PBEsol+D3(BJ) gives Cu3As (space group Pm-3m) an atomic volume of 22.2 Å3/atom. In experiments on Cu3As (P-3c1), the volume is 13.48 Å³/atom (diffraction).
MACE-MPA-0 (machine-learned potential) gives In₂SiO₅ (space group Pnma) a Voigt–Reuss–Hill shear modulus of 42.15 GPa, a Hill-averaged Young's modulus of 112.7 GPa, a ν (Hill average) of 0.337, a v_L (polycrystal) of 5.834 km/s, a transverse acoustic velocity v_T in polycrystalline form of 2.895 km/s and a θ_D from elastic constants of 401.9 K.
vdW-DF2 gives Mo₂VSe₂Te₄ (space group P3m1) (-1% biaxial strain in the (0001) plane) a maximum spin magnetic moment on a single atom of 1.143 Bohr magnetons, an energy difference ΔE with respect to the unstrained lattice of 2.055 meV per atom and a mean in-plane stress σ_∥ (positive = tensile) of -1.180 GPa.
r2SCAN meta-GGA gives RhCuO₃ (space group C2/m) an atomic volume of 10.9 Å3/atom.
rev-vdW-DF2 gives W₂SeTe₃ (space group Pm) (+0.75% biaxial strain in the (001) plane) a density of states within about 0.2 eV of the Fermi energy of 0.235 states/eV per atom, an energy difference ΔE with respect to the unstrained lattice of 1.369 meV per atom and a mean in-plane stress σ_∥ (positive = tensile) of 1.210 GPa.
DFT (PBEsol) gives Ag5Cd4 (space group I4/mmm) a computed bandgap energy of 0.00 eV.
HSE06 hybrid DFT predicts that Co2WSi3 (space group P-4m2) (+1.6% biaxial strain in the (001) plane, other dimensions held) has a computed E_g^dir of 0.977 eV, an energy difference ΔE with respect to the unstrained lattice of 10.15 meV per atom and a mean in-plane stress σ_∥ (positive = tensile) of 7.664 GPa.
DFT (PBEsol) predicts that Ag2Cu3CoSn2 (space group Pm) (at 4 GPa) has a density of states within about 0.2 eV of the Fermi energy of 0.499 states/eV per atom.
r2SCAN meta-GGA gives NiVO₄ (space group C2/m) (+3% uniaxial strain along [010], other dimensions held) a density of states within about 0.4 eV of the Fermi energy of 0.198 states/eV per atom, a spin polarization near the Fermi level of 90.61 %, a maximum spin magnetic moment on a single atom of 0.944 Bohr magnetons, an energy difference ΔE with respect to the unstrained lattice of 9.206 meV per atom and an applied uniaxial stress (σ > 0 for tension) of 8.655 GPa.
SG4 predicts that barium orthostannate (space group Fddd) has a computed bandgap energy of 2.63 eV.
DFT (PBEsol) predicts that RuPdNi₂B₂ (space group Fmm2) (-2.4% biaxial strain in the (010) plane) has an energy difference ΔE with respect to the unstrained lattice of 16.76 meV per atom and a mean in-plane stress σ_∥ (positive = tensile) of -11.73 GPa.
SevenNet-0 (machine-learned potential) predicts that Li₂CaNb₂O₇ (space group I4/mmm) has a formation energy per atom of -2.61 eV atom⁻¹.